| crystal | symmetry | expt. | method | result |
|---|---|---|---|---|
| CuLaSrS3 | Pnma, no. 62 | CuLaSrS3 (alloy, Pnma): band gap 1.86 eV (diffuse reflectance) | HSE06 | computed lowest direct bandgap 2.39 eV |
| Cu2HgSnTe2S2 | C2 | - | HSE06 | computed lowest direct bandgap 0.56 eV |
| HT-clinoenstatite MgSiO3 | - | MgSiO3 (enstatite, Pbca): band gap 8.8 eV (300 K, normal-incidence specular reflectance), density 3190 kg/m³ | HSE06 | computed lowest direct bandgap 6.73 eV; ρ 3.08 g/cm3; E_compound − E_competing phases 8 meV per atom |
| IrBi17Y6O36 | P1, no. 1 | - | HSE06 | computed lowest direct bandgap 2.29 eV |